Calculated properties

* orthorhombic B4BiAsSb2 (space group No. 38), biaxial ε_∥ = +0.8%, (001) plane: DFT-PBEsol strong-absorption onset (α = 10 μm⁻¹) 2.482 eV, reflectance at 589 nm 37.88 %, real part of the complex refractive index at 589 nm 4.198, optical extinction coefficient at a wavelength of 589 nm 0.099, real part of the complex refractive index at 193 nm 1.412, optical extinction coefficient at a wavelength of 193 nm 3.208
* rhombohedral BiTiO3 (space group No. 167): LAK density of electronic states g(E) within roughly 0.2 eV on either side of the Fermi level 0.378 states/eV per atom
* cubic SrIn5O8 (space group No. 216): vdW-DF-cx density of electronic states g(E) within roughly 0.4 eV on either side of the Fermi level 0.090 states/eV per atom
* orthorhombic MnPb4 (space group No. 69): SOGGA (remark: not the ground state; doubtful: the average over energy may be far from the value at the Fermi level itself, and can even change the other way) density of electronic states g(E) within roughly 0.4 eV on either side of the Fermi level 0.686 states/eV per atom
* Mg5Zr4 (space group I4/mmm), -1% biaxial strain in the (110) plane: EAM (force field) energy relative to the unstrained structure 1.305 meV atom⁻¹, half-trace of the in-plane stress tensor (compression negative) -0.931 GPa
* monoclinic CaZnV2O7 (space group No. 5): optB88-vdW computed bandgap energy 2.90 eV
* monoclinic Ir2NiCu2Al5 (space group No. 8), biaxial ε_∥ = +3%, (010) plane: DFT-r2SCAN density of electronic states g(E) within roughly 0.2 eV on either side of the Fermi level 0.355 states/eV per atom, energy relative to the unstrained structure 19.02 meV atom⁻¹, half-trace of the in-plane stress tensor (compression negative) 6.841 GPa
* orthorhombic Ag3In2 (space group No. 70): DFT-PBEsol (remark: doubtful) total energy with respect to the P-3m1 structure 36.17 meV atom⁻¹
* trigonal BaBe2MgB2O6F2 (space group No. 147): DFT-PBEsol reciprocal of the direction-averaged inverse hole effective mass 1.553 m0
* ThFe2Si2 (space group I4/mmm), -2.4% uniaxial strain along [100]: DFT-r2SCAN volume per atom 15.4 Å³ per atom
* orthorhombic UCdO4 (space group No. 65), uniaxial [001] strain of +0.8%: PET-MAD-S 1.6 (machine-learned potential) volume per atom 14.2 Å³ per atom; vs experimental value: unstrained UCdO4 (Cmmm): volume 14.09 Å³/atom (diffraction)
* hexagonal Mn3CdGe2 (space group No. 191): SevenNet-0 (machine-learned potential) incompressibility 82 GPa
* tetragonal ScRu2GeSi (space group No. 107): MVS density of electronic states g(E) within roughly 0.2 eV on either side of the Fermi level 0.546 states/eV per atom
* V4CrCo3 (space group P4/mmm): DFT-PBEsol ΔH_f -0.10 eV/atom
* InAl2C (space group R-3m): MACE-MPA-0 (machine-learned potential) incompressibility 78 GPa
* triclinic Pt8SeS7 (space group No. 1), uniaxial [010] strain of -1.6%: DFT-HSE06 longest S bond length in the first coordination shell 2.371 Å, mean transverse strain ε_trans 0.545 %
* brookite TiO2 (space group Pbca), +1.5% biaxial strain in the (001) plane, other dimensions held: DFT-r2SCAN computed bandgap energy 2.66 eV; vs experimental value: unstrained TiO2 (brookite, Pbca): band gap 3.2 eV
* Mo2WIr3AlGe2 (space group Pm): DFT-PBEsol volume per atom 14.8 Å³ per atom
* hexagonal diamond Si (space group P63/mmc), +2.25% shear strain between [11-20] and [0001]: DFT-HSE06 computed lowest direct bandgap 1.658 eV, reciprocal of the direction-averaged inverse hole effective mass 0.258 m0, energy relative to the unstrained structure 1.716 meV atom⁻¹, shear stress 1.215 GPa; vs experimental value: unstrained Si (Fd-3m): smallest direct gap 3.48 eV; unstrained Si (phase not stated): hole mass 0.16 m_e (lowest hole mass)
* Fe8Au (space group Immm), no spin: DFT (LDA) (remark: doubtful: it includes the strain energy of another functional's geometry) E − E_FM (reference started ferromagnetic) -40.37 meV per Fe atom
* rhombohedral BePb3S4 (space group No. 166): PET-OMAD-S (machine-learned potential) elastic constant C11 38.72 GPa, elastic constant C12 91.92 GPa, elastic constant C13 50.75 GPa, elastic constant C33 127.9 GPa, elastic constant C44 37.85 GPa
* monoclinic GeH2F2 (space group No. 12): rVV10 (remark: doubtful) reciprocal of the direction-averaged inverse hole effective mass 2.478 m0
* tetragonal LuAgS2 (space group No. 109), pressure: 6 GPa: DFT-HSE06 (remark: doubtful: the result may have an error that comes from the set-up or the analysis) m_e* 0.36 m0
* orthorhombic V4Nb2MoWS16 (space group No. 38): r²SCAN+rVV10 volume per atom 18.3 Å³ per atom
* SrVAsO6 (space group P312), on the lattice of BaVAsO6: LC-ωPBE computed lowest direct bandgap 8.555 eV
* rhombohedral Ga7As3Bi4 (space group No. 160): DFT-PBEsol density of electronic states g(E) within roughly 0.4 eV on either side of the Fermi level 0.114 states/eV per atom
* tetragonal CdSn3O4 (space group No. 107): r²SCAN+D3(BJ) reciprocal of the direction-averaged inverse hole effective mass 0.661 m0
* hexagonal W3Se2Te4 (space group No. 187): vdW-DF3-opt2 computed bandgap energy 0.42 eV
* orthorhombic Pb5STe2Se2 (space group No. 44), uniaxial [010] strain of +0.5%: LAK computed lowest direct bandgap 0.935 eV
* rhombohedral HgPb4S5 (space group No. 166): DFT-PBEsol computed lowest direct bandgap 0.419 eV
* ThTeF2 (space group Pmmn): SevenNet-l3i5 (machine-learned potential) (remark: doubtful: it relaxed to a cell whose proportions differ from the given one's by over 8%) volume per atom 19.8 Å³ per atom
* melanothallite (Cu2OCl2): DFT-PBEsol ΔH_f -0.56 eV/atom; vs experimental value: formation enthalpy -90 kcal/mol (single crystal, 298 K)